Simulation summary

crystal; symmetry; case; theory; remark; result; measured
single adsorbed silver atom on bare (0001)-oriented theta-TaN terminated by its tantalum plane; -; unreacted with the surface; r2SCAN+rVV10; "this method missed its lab check; the program warned about an electronic state; the slab's magnetism may be an artefact"; adatom adsorption energy vs. free atom, sign chosen so that positive means bound 3.48 eV; -
gaseous MoCl3I⁻; -; anion of: trichloroiodomolybdenum; ωB97M-V//ωB97X-D3(BJ); -; ground-state 2S + 1 value 4; -
gas-phase dissociative ionization e⁻ + Si(iPr)Cl3 → Si(iPr)Cl2 + Cl⁺ + 2 e⁻; -; -; PBE0-D3(BJ)//ωB97X-D3(BJ); not checked against measurements; E_th (thermochemical, 0 K) 17.66 eV; -
polar o-phase (Pca21) HfO2 (011) film with 8 layers of metal ions and vacuum on both sides; -; polar axis c, with 2 × (O replaced by 2 F) on each face per 37 Å² cell; r2SCAN+rVV10; "not checked against measurements; rough"; triplet energy relative to the singlet 5.0 eV; -
pristine Cu(111); -; "bis(cyclopentadienyl)ruthenium adsorbed on a full inhibitor layer of ethanol (bound by EtOH → C2H5O* + ½ H2; 4.7 per nm²), less one molecule per cell,, 1.48 nm² cell"; transition-state theory on r2SCAN+rVV10; "not checked against measurements; with estimated vibrations"; "Arrhenius activation energy E_a,des for desorption of the intact molecule, T = 250 °C 0.61 eV; log10 of the prefactor of molecular desorption in s⁻¹ at 250 °C 16.3; common logarithm of k_des in s⁻¹ for the molecularly adsorbed species leaving intact at 150 °C 9.0; common logarithm of k_des in s⁻¹ for the molecularly adsorbed species leaving intact at 250 °C 10.4; common logarithm of k_des in s⁻¹ for the molecularly adsorbed species leaving intact at 350 °C 11.3"; -
wurtzite AlN with Sc on 33.3% of the cation sites; -; (0001) film at +3% biaxial strain, one quasi-random Al32Sc16N48 cell; DFT (r2SCAN); the same calculation in HSE06 missed its lab check; calculated VBM–CBM gap (counting any defect levels) 2.96 eV; -
single Fe adatom on a free-standing pristine 1T-PtSe2 monolayer; -; at its deepest site; r2SCAN+rVV10; -; "d_⊥ from the sheet mid-plane 0.87 angstrom; net Bader charge of Fe 1.07 e; Hirshfeld spin population of Fe, N↑ − N↓ 3.71 μ_B; net magnetic moment (spin) 6 μ_B; nearest-neighbor Fe–Pt distance 2.38 angstrom; nearest-neighbor Fe–Se distance 2.38 angstrom"; -
Ge(100)-(2×1) with two H per dimer, one on each dimer atom; -; (dimethylamino)trimethylsilane adsorbed, 1.28 nm² cell; optB88-vdW//r2SCAN+rVV10; not checked against measurements; adsorption energy for molecular (undissociated) adsorption, negative if favourable -0.61 eV; -
H_i defect in amorphous In-Ga-Zn oxide, cation ratio In:Ga:Zn = 2:1:2; -; 161-atom sample no. 3, Fermi level at the conduction band minimum, against ½H2; HISS; "a learned potential made the glass; not checked against measurements"; "formation energy of the most favorable site in the +1 charge state -0.83 eV; formation energy of the charge -1 defect at its most stable site, with only hydrides counted in the -1 state 0.55 eV; formation energy of a hydroxyl with two nearby trapped electrons at the most stable site in charge state -1 0.11 eV"; -
Pt_5 cluster adsorbed on Mo(110); -; unreacted with the surface; DFT-PBEsol; the same calculation in r2SCAN+rVV10 missed its lab check; energy of the heaped or upright form less the flat-lying form 2.24 eV; -
alpha-quartz SiO2; P3221; Pb substituting for Si; hybrid DFT (HSE06); -; "nearest-neighbour Pb–O distance, charge state -2 2.17 angstrom; Pb off-site displacement, q = -2 0.73 angstrom"; -
SrTiO3 perovskite; -; (111) film at 0% biaxial strain, space group Cc, pseudocubic axes a ≤ b ≤ c, single domain at 0 K and fixed strain; DFT-PBEsol; "the same calculation in r2SCAN+rVV10 missed its lab check; functionals disagree on whether it's polar; seems to include a switch that may be irreversible; the cell is polar, so this may be a frozen ferroelectric's response; its symmetry isn't settled; r2SCAN+rVV10 missed a lab check of how strain shifts anatase's soft mode; omits the quantum motion that keeps real SrTiO3 non-polar"; "induced OOP polarization at 1 MV/cm (dielectrically softer sense) 50.90 μC/cm²; electrostatic energy density stored at 1 MV/cm in the dielectrically softer direction along the film normal 4.10 J/cm³"; -
CuAu-ordered Ga0.5Al0.5As; -; Hf substituting for Ga, an ordered alloy; DD-RSH-CAM; this method missed its lab check; "highest stable charge q 1 e; lowest charge state that is stable 0.00 e"; -
wurtzite Al0.67Sc0.33N with Ga on 16.7% of the cation sites; -; (0001) film at +2% biaxial strain, one quasi-random Al24Sc16Ga8N48 cell; r2SCAN+rVV10; -; "ρ 3.793 g/cm3; effective frequency of polar phonons polarised perpendicular to c 573 1/cm; effective polar phonon frequency along c 441 1/cm"; -
thermal ALD of NiSi on Ni/Si-terminated NiSi(111) from NiCp2, then SiHCl3, then H2; -; doses: 10 Pa for 2 s then 100 Pa for 10 s then 100 Pa for 10 s, with 5 s purges; a mean-field microkinetic model on optB88-vdW//rev-vdW-DF2 (worse than guessing on published processes); "this model missed its lab check; the model has no sink for the precursor's carbon, so any that stays limits growth; some by-products' volatility is assumed; no growth of NiSi; that may be false, as this functional puts deposition too far uphill"; "net Ni deposition per ALD cycle at 100 °C 0.00 atoms/nm²; net Si deposition per ALD cycle at 100 °C 0.00 atoms/nm²"; -
Cu substituting for one Ir atom at a depth of 4.4 Å in Al/Ir-terminated IrAl(110); -; -; RPBE on rescaled rev-vdW-DF2 geometries; the same calculation in rev-vdW-DF2 missed its lab check on pure metals; ΔE_sub (Cu from Cu(s), Ir to Ir(s)) 1.47 eV; -
isolated neutral Rb–Au atom pair; -; lowest electronic state found, classical scattering by the repulsive part of the potential, by centre-of-mass energy; scalar-relativistic LDA; not checked against measurements; "diffusion cross section at 100 eV 5.11 Å²; diffusion cross section at 300 eV 3.34 Å²; diffusion cross section at 1000 eV 1.93 Å²; diffusion cross section at 3000 eV 1.06 Å²"; -
amorphous In-Ga-Zn oxide (In:Ga:Zn = 4:1:1); -; "O atom (bonded to 4 In; 2.94 Å from the defect) (the higher in coupling of 2 such) at interstitial H (charge +1; as a hydroxyl; nearest metals In at 2.5 Å, In at 2.6 Å, In at 2.8 Å, Ga at 3.1 Å and In at 3.1 Å)"; DFT (r2SCAN); "such values missed their lab check; a learned potential made the glass; the sign means little, as η is near 1"; "¹⁷O NMR quadrupolar coupling parameter C_Q 2.72 MHz; EFG tensor asymmetry 0.96"; -
Be-doped anatase TiO2 with 1 Be substituting for Ti and 1 oxygen vacancy per 8 formula units; -; lowest arrangement found, stress-free; r2SCAN+rVV10; "this method missed its lab check; these methods wrongly put other TiO2 phases below rutile"; relative phase energy E − E(rutile) 17.7 meV per formula unit; -
gas-phase reaction e + PCl → P⁺ + Cl + 2e; -; -; B2GP-PLYP-D3(BJ)//ωB97X-D3(BJ); not checked against measurements; E_th (thermochemical, 0 K) 13.62 eV; -
gas-phase reaction Zr(NMe2)3(NiPr2) → Zr(NMe2)3 + NiPr2; -; -; a collision-limit estimate on r2SCAN-D4//PBE0-D3(BJ); not checked against measurements; "log₁₀ of the upper-bound high-pressure-limit rate coefficient in s⁻¹ at 200 °C -17.2; log₁₀ of the upper-bound high-pressure-limit rate coefficient in s⁻¹ at 300 °C -10.7; log₁₀ of the upper-bound high-pressure-limit rate coefficient in s⁻¹ at 400 °C -6.1"; -
second intermediate along the pathway by which HF breaks the Ge–O bond of Ge(OH)F2-OGe(OH)3 (a cluster representing GeO2) in water; -; "3 further explicit waters, etchant at 1 mol/L, associative path; at this point: adduct"; B3LYP-D4/C-PCM; -; length of the Ge–O bond to the leaving group 1.862 angstrom; -
β-Ga2O3; C2/m; Si on Ga's site, tetrahedral Ga site, charge +1, no free-carrier scattering, 1e20 defects/cm³; r2SCAN + T-matrix and Boltzmann transport; "this method missed its lab check on dopants that give free carriers; the defect's scattering is probably a little low; the longest shear waves are probably too slow"; average phonon-defect relaxation rate 1/τ at 1 THz, force-constant change only 0.15 ns⁻¹; -
gas-phase dissociative ionization e⁻ + In(allyl)Me2 → InMe2 + allyl⁺ + 2 e⁻; -; -; ωB97M-V//ωB97X-D3(BJ); not checked against measurements; E_th (thermochemical, 0 K) 10.10 eV; -
D019 Rh3Mo; -; -; RPBE; not checked against measurements; "S_F, summed over both spins 33.1 Å⁻²; average Fermi velocity 4.05 ×10⁵ m/s; N(E_F) 0.915 states/(eV atom)"; -
H/Si(110) (H-capped everywhere but the reacting site); -; band of the scissor of PH2 bonded to Si (one mode per cell) at the reacting site after the step PH3(g) → PH2* + H* (at two bonded surface atoms (bare Si and bare Si)), 1.3 nm² cell; DFT-PBEsol; "not checked against measurements; the product may have lower forms; rough, from few k-points"; infrared intensity per cell, sum of the two in-plane polarizations 5.7 km/mol; -
O vacancy plus added NH near the interface between amorphous HfO2 and the amorphous InGaZn4O7 beneath it; -; 0.6 Å into the amorphous InGaZn4O7 from interface 1; TASK; "one site in one model; shallow levels aren't counted; the passivant doesn't stay bonded at the defect; includes a wider rearrangement of the stack"; "thermodynamically stable charge state with E_F at the valence band maximum of amorphous InGaZn4O7 4 e; q at E_F = E_CBM of amorphous InGaZn4O7 0.00 e"; -
zinc blende Al0.75Sc0.25N with B on 12.5% of the cation sites; -; stress-free, one quasi-random Al30Sc12B6N48 cell; HSE06 on r2SCAN+rVV10 geometries; not checked against measurements; energy relative to the wurtzite-type (B4) structure 86.1 meV per formula unit; -
Ca-doped Sr3Ti2O7 (Ruddlesden-Popper phase, 1 Sr replaced per 2 formula units); -; stress-free, space group P1; r2SCAN+rVV10; not checked against measurements; "average Sr bond length 2.678 angstrom; minimum first-shell bond length R_min of Sr 2.421 angstrom; effective number of nearest neighbors around Sr 9.7; largest deviation of Sr from its ideal lattice site 0.05 angstrom; average Ca bond length 2.532 angstrom; minimum first-shell bond length R_min of Ca 2.407 angstrom"; -
gaseous V(SH)2; -; name: bis(sulfanyl)vanadium; ωB97M-V//ωB97X-D3(BJ); not checked against measurements; "adiabatic ionization energy (AIE) 8.11 eV; electron affinity (vertical) 1.51 eV; EA_ad 1.59 eV; anion VDE 1.66 eV"; -
Ruddlesden–Popper (RP) compound Sr3Sn2O7; -; stress-free, space group Cmc21, the ideal Ruddlesden-Popper cell's axes a ≤ b; DFT-PBEsol; the same calculation in r2SCAN+rVV10 missed its lab check; "frequency of the soft mode polarized along a 137 1/cm; soft-mode frequency (E ∥ b) 137 1/cm; wavenumber of the soft transverse optical phonon polarised along c 153 1/cm; fraction of the a-axis ionic permittivity due to the soft mode 0.19; soft-mode share of the b-axis lattice permittivity 0.19; proportion of the ionic dielectric response along c arising from the soft phonon 0.17"; -
cubic AlNi; Pm-3m; (100)-oriented surface, outer planes as cut: Al/Ni/Al/Ni at depths of 0.0/1.4/2.9/4.3 Å; rev-vdW-DF2; not checked against measurements; E_vac − E_F 4.16 eV; AlNi (CsCl structure (B2), Pm-3m): work function 4.81 eV ((110) face, photoemission low-energy cutoff)